With GGA-PBEsol, we obtain for the (100) facet of KNOF2 (Pnma) (film thickness 6.9 Å) an electron affinity of 3.15 eV.
Calculations on α-boron with LDA yield a calculated widest gap near the Fermi level of 1.571 eV and a calculated gap between filled and empty levels of 1.571 eV. As measured, B (β-rhombohedral, R-3m) has a band gap of 1.5 eV (approximate).
Calculations on a neutral W vacancy (V_W) (site 3 of 3) in W2MoN3 (P1) (cell size N_atoms = 36) with r²SCAN yield a density of states within about 0.4 eV of the Fermi level of 0.450 states/eV per atom.
Calculations on RuSeTe (P213) with MS0 (remark: doubtful: it includes the strain energy of another functional's geometry) yield a formation energy of -0.45 eV per atom.
With GGA-PBEsol, we obtain for the (110) facet of zircon-type scandium vanadate (film thickness 9.6 Å) a calculated smallest direct gap of 2.530 eV. Experiment gives bulk ScVO4 (I41/amd) an optical gap of 3.49 eV (77 K, lowest band of the luminescence excitation spectrum).
With GGA-PBEsol, we obtain for a neutral Rb vacancy (V_Rb) in Cs3RbCu2P2 (Pm) (32-atom host supercell, chemical potentials taken from the elemental phases) a formation energy of 0.77 eV.
Calculations on an isolated sheet of CuC4NH3I (P-1) (1-layer slab) with HSE06+D3 yield a calculated band gap of 1.78 eV. Experiment gives bulk CuC4NH3I (P-1) an optical gap of 2.28 eV (powder, diffuse reflectance).
With GGA-PBEsol, we obtain for a neutral O interstitial in CrN2 (P63/mmc) (54-atom cell, N-rich) a formation energy of 5.33 eV.
With GGA-PBEsol, we obtain for the (110) facet of Pd3Se (Cmcm) (film thickness 13.6 Å) a calculated band gap of 0.00 eV.
Calculations on Hf2TiSiC4 (P3m1) with GGA-PBEsol yield a bulk modulus of 167 GPa.
Calculations on an isolated sheet of Ag2TeI6 with HSE yield an electron affinity of 4.13 eV.
Calculations on Al at the Cu position (Al_Cu) in Li2CuRhO4 (P2/m) (site fraction 1/4) with HSE (remark: doubtful: it includes the strain energy of another functional's geometry) yield a substitution energy of -7.06 eV.
Calculations on the (10-10) facet of MgFe2 (P6_3/mmc) (film thickness 4.1 Å) with HSE12 yield a work function of 3.62 eV.
With HISS+SOC, we obtain for Ta3Ti2VC6 (P-1) a density of states within about 0.4 eV of the Fermi level of 0.266 states/eV per atom.
Calculations on a neutral P-on-Ga antisite defect (P_Ga) in InGaPSb (I2_12_12_1) (32-atom host supercell, chemical potentials taken from the elemental phases) with PET-OMAD-S (machine-learned potential) yield a formation energy of 1.65 eV.
With SOGGA, we obtain for the (110) facet of WCo2Al (P4/mmm) (film thickness 5.7 Å) a density of states within about 0.2 eV of the Fermi level of 0.921 states/eV per atom.